Computed values

trigonal TaSiGe2 (space group P3m1) by PBE -> volume 23.3 Å³/atom
tetragonal indium gallium yttrium nitride (In2GaYN4) (space group I-4) by SevenNet-l3i5 (machine-learned potential) -> volume 15.4 Å³/atom
rhombohedral NaPb intermetallic (space group R-3m) by RPBE -> volume 31.3 Å³/atom [observed: NaPb (I41/acd): volume = 31.04 Å³/atom (diffraction)]
hexagonal tantalum germanide (TaGe) (space group P63/mmc) by PBE -> volume 17.0 Å³/atom
coloradoite (HgTe) by Stillinger-Weber (force field) -> volume 33.7 Å³/atom [observed: volume = 33.70 Å³/atom (diffraction)]
hexagonal sodium oxide (Na2O) (space group P63/mmc) by r2SCAN -> volume 12.7 Å³/atom [observed: Na2O (Fm-3m): volume = 14.25 Å³/atom (diffraction)]
monoclinic Si7C (space group C2/m), +0.75% biaxial strain in the (001) plane by PBEsol -> volume 17.4 Å³/atom
CdCrMnO4 (space group C2/c) by PET-OMat-S (machine-learned potential) -> volume 12.2 Å³/atom
Zr3HfO8 (space group Pmmm) by PBEsol -> volume 10.8 Å³/atom
monoclinic cadmium zinc oxide (CdZn3O4) (space group Pm), -3% biaxial strain in the (001) plane by BLYP -> volume 13.4 Å³/atom
trigonal Co3Cu2 intermetallic (space group P-3m1), +2.4% uniaxial strain along [0001] by PBEsol -> volume 10.9 Å³/atom
tetragonal cadmium titanium manganese oxide (Cd2TiMnO6) (space group P4/mmm) by SevenNet-l3i5 (machine-learned potential) -> volume 11.4 Å³/atom
monoclinic TiTa5Ru6 intermetallic (space group P2/m), at 12 GPa by PET-OMat-S (machine-learned potential) -> volume 15.1 Å³/atom
CoNiCu (space group Imm2) by EAM (force field) -> volume 11.3 Å³/atom
wurtzite SiGe by PBEsol -> volume 21.2 Å³/atom
Ruddlesden–Popper LiLaTiO4, -1.5% biaxial strain in the (001) plane by PBE+D3(BJ) -> volume 12.1 Å³/atom [observed: unstrained LiLaTiO4 (P4/nmm): volume = 12.28 Å³/atom (diffraction)]
orthorhombic tungsten molybdenum sulfide (WMo3S8) (space group Imm2), +2.4% biaxial strain in the (010) plane by PBE+D3(BJ) -> volume 18.0 Å³/atom
orthorhombic magnesium scandium tin oxide (MgSc2SnO6) (space group Imm2) by PBEsol -> volume 11.9 Å³/atom
monoclinic Hf3WGe3Si5 (space group P2) by PBE -> volume 16.1 Å³/atom
WC-type NbN (space group P-6m2) by PET-OMat-S (machine-learned potential) -> volume 11.1 Å³/atom [observed: volume = 10.44 Å³/atom (diffraction)]
Al (space group P6/mmm) by EAM (force field) -> volume 17.0 Å³/atom [observed: Al (Fm-3m): volume = 16.60 Å³/atom (diffraction)]
orthorhombic Au3Ga3Bi2 intermetallic (space group Pmm2) by PET-OMAD-S (machine-learned potential) -> volume 23.3 Å³/atom
monoclinic Zn3S2Se (space group Cm), -0.8% uniaxial strain along [100] by PBEsol -> volume 20.2 Å³/atom
orthorhombic GaAlAsSb (space group Pmm2), -2% biaxial strain in the (001) plane by PBE -> volume 26.2 Å³/atom